PBE+U predicts that Fe₂Ti₂O₇ (C2/m) has a heat of formation of -2.64 eV per atom.

PET-OMat-S (machine-learned potential) gives CoNi₂Cu₃ (Cm) a heat of formation of 0.15 eV per atom.

TPSS gives IrTe₂ (C2/m) (-1% biaxial strain parallel to (001)) a D(E) averaged from about 0.2 eV below to about 0.2 eV above EF of 0.217 states/eV per atom.

As measured, CO2 (Pa-3) has a volume of 14.82 Å³/atom (150 K, diffraction). LDA predicts that CO₂ (P6₄22) has a volume per atom of 7.9 Å³/atom.

r2SCAN gives LaScO₃ (P3m1) (external pressure of 4 GPa) a ΔV/V0 of -3.037 %.

WC predicts that In3Te2S (P-3m1) (+1.5% biaxial strain in the (0001) plane, other dimensions held) has a theoretical band gap of 0.00 eV.

vdW-DF-C09 gives Cd₂SO (P4/mmm) a D(E) averaged from about 0.2 eV below to about 0.2 eV above EF of 0.013 states/eV per atom.

When Se (P3221) is measured, the volume is 26.10 Å³/atom (diffraction). PBE+D3(BJ) predicts that trigonal Se (P3₂21) has a volume per atom of 24.4 Å³/atom.

PBE+D2 gives 3R-MoS₂ ((0001) in-plane biaxial strain of -3%, no out-of-plane cell relaxation) a theoretical minimum direct energy gap of 2.040 eV.

revPBE+D3(BJ) predicts that Hg2Zn2S3Se (P3m1) has a heat of formation of -0.49 eV per atom.

PBEsol gives Ga₃PAsSb (P3m1) (+1.5% biaxial strain parallel to (0001)) a volume per atom of 24.2 Å³/atom.

PBEsol predicts that VNbO₄ (Cmmm) has a density of 5.323 g cm⁻³, a mean nearest-neighbour (NN) spacing of 1.979 angstrom, an a-axis length of 6.571 angstrom, a b-axis length of 6.661 angstrom, a lattice parameter c of 2.963 angstrom and a mean bond length between the V site and its 6 nearest neighbours of 1.977 angstrom.

RPBE gives L12 Ag₃In a D(E) averaged from about 0.2 eV below to about 0.2 eV above EF of 0.288 states/eV per atom and a ⟨vF⟩ of 12.52 10⁵ m/s.

PET-MAD-S 1.6 (machine-learned potential) predicts that ordered Ge₀.₇₅Si₀.₂₅ (P6₃mc) has a frequency of the lowest Γ-point optical mode (negative values denote imaginary frequencies) of 52.34 1/cm.

Experimentally, GaN (P63mc) has an electron mass of 0.2 m_e (wurtzite). AM05 predicts that GaN has a conduction-band effective mass of 0.16 m_e.

PBE predicts that MnCoSn₄ (I422) (+2.25% biaxial strain parallel to (110)) (remark: doubtful) has a volume per atom of 20.1 Å³/atom.